DFT results

| Compound | Space group | System | measured | Theory | Remark | Result |
|---|---|---|---|---|---|---|
| Cr3GaHfSe8 | R3m | spins parallel | - | LDA | - | magnetization M 0.68 Bohr magnetons per atom |
| M-TaYO4 | - | - | highest zone-centre phonon = 825 cm⁻¹ (powder, Raman at room temperature) | PBEsol | without LO-TO splitting | maximum zone-center phonon frequency (no LO-TO splitting) 806 cm⁻¹ |
| Y4P3 | R-3m | at 4 GPa | - | SevenNet-0 (machine-learned potential) | - | volume 23.3 A^3/atom |
| C8H32B6CrO2 | No. 14 | - | - | rVV10 | not the ground state | lowest ω_opt(Γ) (< 0 if imaginary) 30.78 cm⁻¹ |